First-principles data

| compound | space group | functional | formation enthalpy [eV atom⁻¹] | lab value |
|---|---|---|---|---|
| TcNbB2 | Amm2 | r2SCAN | -0.60 | - |
| IrW2Ta6 | R-3 | r2SCAN | -0.20 | - |
| BeOsSi | Pnma | r2SCAN | -0.40 | - |
| Sc2O2Se | P63/mmc | r²SCAN+rVV10 | -3.28 | - |
| VCoLiO4 | Imma | r2SCAN | -2.18 | - |
| HgSe | Pa-3 | PBE | -0.13 | HgSe (F-43m): formation enthalpy = -43.3 kJ/mol |
| M-type TaYO4 | - | r2SCAN | -3.56 | formation enthalpy = -2067 kJ/mol (powder, 298 K, oxide melt solution calorimetry) |
| Ga2HgO2Se2 | P21 | r2SCAN | -1.16 | - |
| SnCaF6 | R-3 | PBE | -3.06 | - |
| PbSc3O | Pm-3m | PBE | -1.36 | - |
| CoCrSiP | P21 | r2SCAN | -0.29 | - |
| FeCrVO7 | Cc | PBE | -1.77 | - |